| Crystal | Space group | Theory | Net moment [μB per atom] | lab value |
|---|---|---|---|---|
| iron chloride (FeCl2) | #12 | r2SCAN+U+rVV10 | 0.00 | FeCl2 (R-3m): saturation moment per atom 1.467 μB (single crystal, in a saturating field, 4.2 K, saturation magnetisation above the metamagnetic transition) |
| copper oxide (Cu4O3) | #141 | r2SCAN meta-GGA | 0.00 | - |
| NpS2I2 | #12 | r2SCAN+rVV10 | 0.00 | - |
| barium strontium ruthenium oxide (Ba3SrRu2O9) | #15 | r2SCAN meta-GGA | 0.00 | - |